[PBE+D3(BJ)] Ag₂Pb₃ in P3̄m1: density of electronic states g(E) within roughly 0.2 eV on either side of the Fermi level = 0.466 states/eV per atom
[PBEsol] BAl₃C₃ in P6₃/mmc: E_form = 0.64 eV/atom
[r²SCAN] InNbC₂ in P6₃mc: computed minimum direct energy gap = 1.170 eV
[PET-MAD-S 1.6 (machine-learned potential)] Hf₃Ni₂Si₃ in Cmcm, under biaxial strain of +2.4% in the (100) plane: mean atomic volume = 15.4 Å³/atom; vs measured: unstrained Hf3Ni2Si3 (Cmcm): volume = 15.35 Å³/atom (diffraction)
[PBE+D3(BJ)] HfZrSe2Te2 in Pm, -0.8% uniaxial strain along [001]: density of electronic states g(E) within roughly 0.2 eV on either side of the Fermi level = 0.215 states/eV per atom, E_strained − E_unstrained = 0.502 meV/atom, uniaxial stress (+ tensile, − compressive) = -0.695 GPa
[CHGNet 0.3.0 (machine-learned potential)] CoAl₃ in Pm3̄m, uniaxially strained by -3% along [111]: softest optical mode frequency at q = 0 (negative if unstable) = -93.63 cm-1
[PBE+D3(BJ)] B₄N₃P in R3̄m, shear strain of +1.5% between the [11̄00] and [112̄0] directions: conduction-band effective mass = 0.65 m_0
[MACE-MPA-0 (machine-learned potential)] W₂MoSi₆ in C2/m, under biaxial strain of +0.5% in the (010) plane: E_strained − E_unstrained = 1.245 meV/atom, ⟨σ∥⟩ (tension positive) = 2.944 GPa
[PBEsol] Cd₂HgZnS₄ in P3m1, uniaxially strained by -2% along [112̄0]: mean lateral strain ε_lat = 0.680 %
[LDA] Ru₇Co in Pmmm: magnetic moment = 0.00 μB per atom
[TASK] ordered Sn₀.₅Ge₂.₅N₄ in I4̄ (remark: doubtful): hole eff. mass (directional harmonic avg.) = 1.667 m_0
[PBE] Bi2ScFeO6 in Cm: E_form = -1.75 eV/atom
[LDA] Li₃Cu₂Zn₃ in P4mm: density of electronic states g(E) within roughly 0.2 eV on either side of the Fermi level = 0.305 states/eV per atom
[MACE-MPA-0 (machine-learned potential)] GaAlP2 in P-4m2, +1.5% biaxial strain in the (001) plane: mean atomic volume = 21.1 Å³/atom
[PBE] AlN in F-43m, +2% uniaxial strain along [001]: softest optical mode frequency at q = 0 (negative if unstable) = 626.5 cm-1, average high-frequency dielectric constant = 4.635, polarization-averaged long-wavelength refractive index = 2.153, birefringence n∥ − n⊥ relative to the optic axis = -0.003; vs measured: unstrained AlN (phase not stated): refractive index = 2.2 (single crystal, approximate, nearly constant over 400-600 nm); unstrained AlN (zinc blende, F-43m): electronic permittivity = 4.2
[r²SCAN] α-WSi₂: softest optical mode frequency at q = 0 (negative if unstable) = 265.2 cm-1
[SevenNet-l3i5 (machine-learned potential)] CoRu₂Ni in Cm: bulk modulus K = 226 GPa
[r²SCAN] NaYbS2 in R-3m, +2% uniaxial strain along [0001] (remark: doubtful: two programs disagree under PBEsol; 4f levels left out): computed band gap = 2.73 eV; vs measured: unstrained NaYbS2 (R-3m): band gap = 2.7 eV (optical absorption)
[PET-OMat-S (machine-learned potential)] HfCr₄C₅ in R3̄m: bulk modulus K = 230 GPa
[PET-MAD-S 1.6 (machine-learned potential)] PbGe₅C₆ in P3m1: elastic stiffness constant C44 = 102.7 GPa, VRH Poisson's ratio = 0.198, isotropic aggregate VP = 6.895 km s⁻¹, polycrystalline shear wave velocity = 4.231 km s⁻¹, θD from elastic constants = 592.2 K
[optB86b-vdW] galena (PbS), under biaxial strain of -1.5% in the (001) plane: computed minimum direct energy gap = 0.291 eV; vs measured: unstrained PbS (rocksalt, Fm-3m): smallest direct gap = 0.41 eV (300 K, direct)
[r²SCAN] ordered Si₀.₅Ge₀.₄Sn₀.₁ in R3m, 2 GPa: density of electronic states g(E) within roughly 0.2 eV on either side of the Fermi level = 0.075 states/eV per atom
[PW91] MnCoB₈ in P2/m, under biaxial strain of +3% in the (001) plane: density of electronic states g(E) within roughly 0.2 eV on either side of the Fermi level = 0.366 states/eV per atom, spin polarization near the Fermi level = 2.02 %, largest local magnetic moment (spin contribution) = 0.579 μB
[r²SCAN+rVV10] ZrTiTa₂Ir₄Si₄ in Pm, under biaxial strain of -3% in the (001) plane: density of electronic states g(E) within roughly 0.4 eV on either side of the Fermi level = 0.469 states/eV per atom